{"formula": "cubic K2TeCl6", "sg": "Fm-3m", "xc": "PBEsol", "lowest optical phonon at the zone centre (negative if imaginary) [cm⁻¹]": -49.09}
{"formula": "tetragonal TiRuIrAl", "sg": "P4mm", "case": "+2% [110] uniaxial strain, lateral dimensions fixed", "xc": "PBE", "lowest optical phonon at the zone centre (negative if imaginary) [cm⁻¹]": 128.8}
{"formula": "tetragonal In2GaP3", "sg": "I-4m2", "xc": "PBEsol", "volume [Å³ per atom]": 24}
{"formula": "cubic In4As3N", "sg": "P-43m", "xc": "PBE", "remark": "doubtful: differences from other cells or methods may come from unequal k-meshes, smearings or other settings", "bulk modulus [GPa]": 59}
{"formula": "Bi2Te3", "case": "nanosheet", "xc": "HSE06@PBE", "electron affinity [eV]": 4.3}
{"formula": "monoclinic Sn8S3Se3Te2", "sg": "Pm", "case": "+3% [100] uniaxial strain", "xc": "optB88-vdW", "energy relative to the unstrained cell [meV/atom]": 1.301, "uniaxial stress, positive in tension [GPa]": 0.450}
{"formula": "rhombohedral NaSbS3", "sg": "R3c", "xc": "PET-OMAD-S (machine-learned potential)", "volume [Å³ per atom]": 22}
{"formula": "tetragonal EuPdAgAs2", "sg": "P4/nmm", "xc": "PBE", "largest spin moment on one atom [μB]": 6.531}
{"formula": "marcasite-type RuSb2", "sg": "Pnnm", "xc": "PET-MAD-S 1.6 (machine-learned potential)", "volume [Å³ per atom]": 22, "expt.": "volume = 21.05 Å³/atom (diffraction)"}
{"formula": "cubic Mo2Ni", "sg": "Fm-3m", "xc": "PET-OMat-S (machine-learned potential)", "volume [Å³ per atom]": 16}
{"formula": "monoclinic Sn3Ge4Te7", "sg": "C2/m", "xc": "r²SCAN", "volume [Å³ per atom]": 29}
{"formula": "trigonal TaW3S7Se", "sg": "P3m1", "case": "shear strain of +4.5% between the [1-100] and [0001] directions", "xc": "optB88-vdW", "theoretical band gap [eV]": 0.0}
{"formula": "tetragonal Y3Si6N11", "sg": "P4bm", "case": "under biaxial strain of +1.5% in the (001) plane", "xc": "GFN1-xTB (tight binding)", "theoretical smallest direct gap [eV]": 0.526}
{"formula": "monoclinic Zn2Al5", "sg": "C2/m", "case": "under biaxial strain of +1.5% in the (001) plane", "xc": "r²SCAN", "longest distance from Al to its first shell of neighbours [Å]": 2.887, "strain normal to the (001) plane [%]": -1.084}
{"formula": "B1 SrS", "xc": "WC", "theoretical smallest direct gap [eV]": 2.780, "expt.": "smallest direct gap = 4.83 eV (NaCl type, single crystal, 2 K, direct gap at X point)"}
{"formula": "BaCaHf2O6", "sg": "I-42m", "case": "at 4.5 GPa", "xc": "r2SCAN+D3(BJ)-ATM", "volume [Å³ per atom]": 13}
{"formula": "trigonal W2S3Se", "sg": "P3m1", "case": "under biaxial strain of -1% in the (0001) plane", "xc": "PBE+D3(BJ)", "lowest optical phonon at the zone centre (negative if imaginary) [cm⁻¹]": 29.22, "mean electronic relative permittivity": 12.03, "long-wavelength refractive index (mean over directions)": 3.469}
{"formula": "WMoTe4", "sg": "P-3m1", "case": "-1.6% biaxial strain in the (0001) plane", "xc": "PBEsol", "theoretical band gap [eV]": 0.7}
{"formula": "PbVO3", "sg": "P4mm", "case": "+1.5% biaxial strain in the (001) plane", "xc": "PBEsol", "remark": "doubtful: the gap is so narrow that the bands may be inverted", "hole mass (harmonic mean over directions) [m_e]": 4.157}
{"formula": "KNa2Cl3", "sg": "Immm", "case": "+1% uniaxial strain along [100]", "xc": "PBEsol", "longest distance from K to its first shell of neighbours [Å]": 3.041, "mean transverse strain [%]": -0.285}
{"formula": "cubic BP", "sg": "Fm-3m", "xc": "PBEsol", "density [g/cm³]": 3.514, "mean distance to the nearest neighbour [Å]": 2.145, "lattice constant a [Å]": 4.290, "mean distance from the B site to its 6 nearest neighbours [Å]": 2.145, "expt.": "BP (cubic, F-43m): density = 2.97 g/cm³"}
{"formula": "orthorhombic TeO2", "sg": "P212121", "xc": "SevenNet-l3i5 (machine-learned potential)", "energy of formation [eV per atom]": -1.0, "expt.": "TeO2 (P43212): formation enthalpy = -1.115 eV/atom (298.15 K)"}
{"formula": "cubic PtPdSi", "sg": "F-43m", "case": "+1.5% [001] uniaxial strain", "xc": "PET-MAD-S 1.6 (machine-learned potential)", "volume [Å³ per atom]": 15}
{"formula": "cubic Hf3N4", "sg": "I-43d", "xc": "SevenNet-l3i5 (machine-learned potential)", "energy of formation [eV per atom]": -1.5}
{"formula": "BaSrZrPbO6", "sg": "Pmm2", "xc": "SevenNet-0 (machine-learned potential)", "volume [Å³ per atom]": 16}
{"formula": "InGa3O6", "sg": "Cm", "case": "+0.8% uniaxial strain along [001]", "xc": "PBE", "remark": "doubtful: the differences between the cells may be largely numerical noise or rounding", "hole mass (harmonic mean over directions) [m_e]": 3.528}
{"formula": "hexagonal NbW2CN2", "sg": "P-6m2", "case": "(0001) plane strained biaxially by -2.4%, remaining dimensions unchanged", "xc": "PET-OMAD-S (machine-learned potential)", "energy relative to the unstrained cell [meV/atom]": 31.10, "mean in-plane stress, positive in tension [GPa]": -21.21}
{"formula": "MgCdPI", "sg": "P3m1", "case": "-0.5% biaxial strain in the (0001) plane", "xc": "PBE+D3(BJ)", "energy relative to the unstrained cell [meV/atom]": 0.487, "mean in-plane stress, positive in tension [GPa]": -0.519}
{"formula": "Fe2Pt3", "sg": "R-3m", "case": "-0.5% biaxial strain in the (0001) plane", "xc": "LDA", "density of states within about 0.2 eV of the Fermi level [states/eV per atom]": 1.247, "spin polarisation near the Fermi level [%]": -2.44, "largest spin moment on one atom [μB]": 2.369, "energy relative to the unstrained cell [meV/atom]": 1.122, "mean in-plane stress, positive in tension [GPa]": -2.400}
{"formula": "monoclinic Ni2Cu3", "sg": "C2/m", "case": "under biaxial strain of +1.5% in the (100) plane", "xc": "LAK", "remark": "doubtful", "density of states within about 0.2 eV of the Fermi level [states/eV per atom]": 0.677}
{"formula": "trigonal GaBiO4", "sg": "P3121", "xc": "LDA", "remark": "doubtful: it includes the strain energy of another functional's geometry", "energy of formation [eV per atom]": -1.1}
{"formula": "NbMo2", "sg": "I4/mmm", "xc": "PET-OMAD-S (machine-learned potential)", "lowest optical phonon at the zone centre (negative if imaginary) [cm⁻¹]": 185.5}